GGA-PBE run on Cu3IBr2 [P-3m1, No. 164] (remark: without LO-TO splitting) finished: highest optical phonon frequency at Γ = 125 cm-1
rev-vdW-DF2 run on Cr2OTeCl2 [Pmm2] finished: atomic volume = 22.3 Å³/atom
rSCAN run on rhombohedral barium metatitanate (remark: doubtful: it includes the strain energy of another functional's geometry) finished: relative energy vs. the Amm2 polymorph = -0.08 meV atom⁻¹
Tersoff (force field) run on ordered Si0.375Ge0.625 [P-43m, No. 215], +1% (001) biaxial strain, out-of-plane dimension fixed finished: strain energy = 2.591 meV atom⁻¹, mean biaxial stress (tension positive) = 1.878 GPa
rev-vdW-DF2 run on BiRuO3 [P4mm], at 5 GPa finished: ΔV/V = -3.121 %
GGA-PBE run on Ho8CoIn3 [P63mc, No. 186] finished: ΔEf = -0.36 eV atom⁻¹
PET-OMat-S (machine-learned potential) run on CoPtMnNi [P4mm, No. 99] (remark: doubtful: it relaxed to a cell whose proportions differ from the given one's by over 8%) finished: arithmetic mean of the Voigt and Reuss shear moduli = 63.94 GPa, Hill Young's modulus EH = 171.4 GPa, elastic stiffness coefficient c11 = 240.9 GPa, elastic stiffness coefficient c12 = 155.2 GPa, elastic stiffness coefficient c13 = 163.2 GPa, elastic stiffness coefficient c33 = 185.1 GPa
MACE-MPA-0 (machine-learned potential) run on Sr2ZrHfO6 [I4/m, No. 87] finished: ΔEf = -3.47 eV atom⁻¹
LDA run on InAl3C3 [P-6m2], +0.5% uniaxial strain along [0001] finished: electronic DOS in a window of about ±0.2 eV centered on the Fermi energy = 0.272 states/eV per atom
B3LYP run on ScCu2InO4 [C2/m, No. 12], biaxially strained by -3% in the (001) plane finished: calculated band gap = 3.13 eV
GGA-PBEsol run on ordered RuSi0.25Ge0.75 [R3, No. 146], lattice parameters set to Co4SiGe3 values finished: bulk modulus B0 = 470 GPa
GGA-PBEsol run on titanium orthosilicate [P2, No. 3] finished: shortest bond length from O to its first coordination sphere = 1.624 Å, distance from O to its farthest first-shell neighbor = 1.811 Å
HSE run on In2BAlN4 [I-4], +2% biaxial strain in the (001) plane finished: calculated Eg^dir = 2.420 eV
SevenNet-l3i5 (machine-learned potential) run on ZnO [P42/mnm] finished: atomic volume = 13.0 Å³/atom; vs experimental value: ZnO (P63mc): volume 11.80 Å³/atom (diffraction)
r2SCAN+D3(BJ) run on WMoS3Se [P3m1, No. 156] finished: atomic volume = 18.5 Å³/atom
GGA-PBE run on K4NiAu6Pb2 [R-3m, No. 166] finished: highest spin moment of any atom = 0.000 μ_B